## SnCl₂F in I4/mmm, at 2 GPa
GLLB-SC results
remark: doubtful
harmonic average of the effective mass of holes over crystal directions: 0.525 m_e

## Sr₃Sc₂HfO₉ in P3̄m1
DFT (r2SCAN) results
atomic volume: 13.9 Å^3/atom

## SbSe₂ in C2/m, +1% biaxial strain in the (001) plane
HSE06+D3 results
atomic volume: 27.7 Å^3/atom

## face-centered cubic titanium
DFT (r2SCAN) results
density of states N(E) averaged over approximately E_F ± 0.2 eV: 1.568 states/eV per atom
mean Fermi speed: 3.487 10⁵ m/s
G_Hill: 39.44 GPa
Hill-averaged Young's modulus: 106.1 GPa
C11: 137.8 GPa
C12: 101.9 GPa
expt.: Ti (P63/mmc): shear modulus = 43.4 GPa (single crystal, Hill average of measured single-crystal constants); Ti (α, P63/mmc): Young's modulus = 105 GPa (commercially pure)

## Ca2HfNb3Ir4 in C222, at 2 GPa
DFT (LDA) results
density of states N(E) averaged over approximately E_F ± 0.2 eV: 0.392 states/eV per atom

## niobium(V) oxide (Nb₂O₅) in P1̄, at 8 GPa
PET-OMAD-S+D3(BJ) (machine-learned potential) results
atomic volume: 10.5 Å^3/atom
expt.: Nb2O5 (C2/c) at ambient pressure: volume = 11.91 Å³/atom (diffraction)

## BaPdCuGa in R3m
DFT (r2SCAN) results
unit cell dimension a: 4.375 angstrom
unit-cell edge length c: 16.92 angstrom
volumetric mass density: 6.699 g/cm^3
mean NN distance: 2.707 angstrom

## scandia (Sc₂O₃) in Pbca, +3.6% biaxial strain in the (100) plane, other dimensions held
hybrid DFT (HSE06) results
calculated minimum direct band gap: 5.706 eV
E_strain: 35.69 meV atom⁻¹
average in-plane stress (tensile positive): 12.72 GPa
expt.: unstrained Sc2O3 (bixbyite, Ia-3): band gap = 6.3 eV

## sodium oxide (Na₂O) in P6₃/mmc
DFT (LDA) results
remark: doubtful: it includes the strain energy of another functional's geometry
energy relative to the R3̄m phase: 85.75 meV atom⁻¹

## chalcopyrite-type CuPN₂, +2.4% biaxial strain in the (001) plane
hybrid DFT (HSE06) results
unit cell dimension a: 4.590 angstrom
unit-cell edge length c: 7.435 angstrom
volumetric mass density: 5.195 g/cm^3
mean NN distance: 1.772 angstrom
minimum first-shell distance around Cu: 2.161 angstrom
largest Cu–ligand distance in the first coordination shell: 2.161 angstrom
expt.: unstrained CuPN2 (I-42d): a = 4.503, c = 7.616 Å (powder X-ray diffraction)

## Lu₆WO₁₂ in R3̄
HSE12 results
calculated minimum direct band gap: 4.995 eV

## Ni2MnFe in Pmm2
HSE12 results
magnetic moment per atom: 2.05 μB/atom

## NaIBr₂ in R3̄m
DFT (r2SCAN) results
atomic volume: 37.2 Å^3/atom

## ordered Mg₀.₅Cd₀.₅Te in P3̄m1
MACE-MPA-0 (machine-learned potential) results
atomic volume: 27.9 Å^3/atom

## Hf5Se3S in Cm
optB88-vdW results
remark: doubtful: it includes the strain energy of another functional's geometry
formation enthalpy: -1.03 eV per atom

## V₂CoNiSi₂ in P4̄m2
DFT-PBEsol results
formation enthalpy: -0.48 eV per atom

## Pt₆Mn₅Fe in C2/m
hybrid DFT (HSE06) results
remark: not the ground state; doubtful: it includes the strain energy of another functional's geometry
formation enthalpy: -0.54 eV per atom

## Li₅MnPt₆ in Immm, spins alternating (110) planes
DFT (r2SCAN) results
remark: doubtful: it includes the strain energy of another functional's geometry
energy difference ΔE with respect to the ferromagnetically initialised state: -3.37 meV per Mn atom

## La₂FeScSe₆ in Fm3̄m, on the lattice of La2FeAlSe6
DFT (r2SCAN) results
remark: doubtful
magnetic moment per atom: 0.10 μB/atom

## Sc₂HfIn in P4/mmm
HSE12s results
density of states N(E) averaged over approximately E_F ± 0.2 eV: 0.822 states/eV per atom
mean Fermi speed: 3.725 10⁵ m/s
G_Hill: 44.42 GPa
Hill-averaged Young's modulus: 112.0 GPa
C11: 144.3 GPa
C12: 20.07 GPa

## Nb₃Ru₄Ti in I4/mmm
PET-OMat-S (machine-learned potential) results
atomic volume: 15.8 Å^3/atom

## Sn₂As₂Se in R3̄m
HSE06+D3(BJ) results
calculated electronic band gap: 0.00 eV

## C₄F₆ in R3̄m, at 3 GPa
HSE06+D3 results
calculated minimum direct band gap: 7.582 eV

## Cs₂PdMgBr₆ in I4/mmm
DFT (r2SCAN) results
median energy of optical transitions: 6.590 eV

## fcc cobalt, -3% uniaxial strain along [001]
DFT (LDA) results
atomic volume: 9.9 Å^3/atom
expt.: unstrained Co (Fm-3m): volume = 11.17 Å³/atom (diffraction)

## CoV in Pm3̄m, -0.5% uniaxial strain along [110]
OFR2 results
atomic volume: 11.8 Å^3/atom

## Hg₂Mg₃S₄Se in R3m, on the lattice of Pb2Mg3S4Se
mBJ results
electron band mass: 0.29 m_e

## Sr₂PdCoSi₂ in P4̄m2
DFT (r2SCAN) results
formation enthalpy: -0.52 eV per atom

## carbon dioxide (CO₂) in P4₂/mnm
TPSS results
electron band mass: 0.78 m_e

## K₄Mg₂SnSi in Amm2
mBEEF results
electron band mass: 0.26 m_e

## Ba₂YInAg₂S₂Se₄ in C2/m, +0.75% uniaxial strain along [100]
MACE-MPA-0 (machine-learned potential) results
E_strain: 0.224 meV atom⁻¹
σ (uniaxial, tension positive): 0.364 GPa

## CaLaLiSSe2 in Cmcm
DFT-PBEsol results
G_Hill: 18.83 GPa
Hill-averaged Young's modulus: 49.90 GPa
isotropic Poisson ratio (VRH): 0.325
isotropic aggregate V_P: 4.072 km s⁻¹
S-wave velocity of the polycrystalline material: 2.074 km s⁻¹